Calculated properties

[r²SCANh] Cd15Be8RuO24 in P1: calculated band gap = 0.6 eV
[G0W0 from r²SCAN (with r²SCAN's spin-orbit coupling added)] BaB2Se6 in Cmce: calculated least direct gap by G0W0 with spin-orbit coupling = 3.26 eV, calculated excess of the least direct gap over the band gap by G0W0 with spin-orbit coupling = 0.00 eV
[r²SCAN+U] geikielite (magnesium titanate): net moment = 0.0 μB per atom
[r²SCAN+rVV10] LaC2IO6 in C2/c: energy above competing phases = 101 meV/atom, cohesive energy = 5.68 eV/atom
[r²SCAN+rVV10] Sr2Pd2Si in C2/c: density = 5.99 g/cm³, energy above competing phases = 50 meV/atom, cohesive energy = 4.21 eV/atom, states at Fermi level = 0.55 per eV per atom
[DFT-r2SCAN] Zr2GeN in P63/mmc, (10-11) surface: work function = 3.6 eV
[DFT-r2SCAN] Mo3Pd13 in Amm2, interstitial Cu: binding energy of one added Cu atom = -2.94 eV, volume that one added Cu atom takes up = 22.3 Å³, change of the cell's net moment with one Cu atom added = 0.00 μB
[G0W0 from r²SCAN (with r²SCAN's spin-orbit coupling added)] Bi2Si3O9 in P63/m: calculated least direct gap by G0W0 with spin-orbit coupling = 5.83 eV, calculated excess of the least direct gap over the band gap by G0W0 with spin-orbit coupling = 0.00 eV
[DFT-r2SCAN] sodium protactinium oxide NaPaO3 in Pm-3m: calculated least direct gap = 3.80 eV
[r²SCAN+U+rVV10] antipovite (Cu5O10P2): volume = 11 Å³ per atom [measured: volume 11.35 Å³/atom (diffraction)]
[r²SCAN+rVV10] ordered Cd0.5Zn0.5S in P-4m2: share of the equilibrium shape on {001} = 0.7 %
[DFT-r2SCAN] Ca11SnO12F12 in P1: shear modulus = 40 GPa, Young's modulus = 104 GPa
[BEEF-vdW] cubic Laves phase Ni2Gd: energy of formation = -0.4 eV per atom
[DFT-HSE06] barium tin phosphide BaSn2P2 in R-3m: calculated least direct gap = 0.18 eV, calculated band gap with spin-orbit coupling = 0.16 eV
[DFT-r2SCAN] palladium bismuth arsenide Pd3Bi2As in Cmc21, (100) surface: surface energy = 0.5 J/m²
[DFT-HSE06] scandium metaphosphate (ScP3O9) in Cc: calculated least direct gap = 7.41 eV
[r²SCAN+rVV10] LiAsSe2 in Cc: bulk modulus = 25 GPa
[DFT-r2SCAN] zirconium titanium nitride ZrTi2N in Cmmm: energy of formation = -1.1 eV per atom
[DFT-r2SCAN] NbZr3C2N2 in R-3m, (01-18) surface: adsorption energy of H by r2SCAN = -0.19 eV
[DFT-r2SCAN] ordered Mg0.25Zn0.75O in Cm: volume = 12 Å³ per atom
[DFT-r2SCAN] intermetallic Ti6PtZn in Pm-3: energy of formation = -0.4 eV per atom
[DFT-HSE06] ZrSrGe2O7 in C2: calculated band gap = 5.8 eV
[PBE0] nickel titanium tin fluoride NiTi8Sn7F48 in Fm-3m: density = 3.01 g/cm³, energy above competing phases = 30 meV/atom
[RPBE] ordered HgGeAs1.5P0.5 in C2, (201) surface (remark: relaxed again to a volume 9% larger than its try's): adsorption energy of H by RPBE = 0.04 eV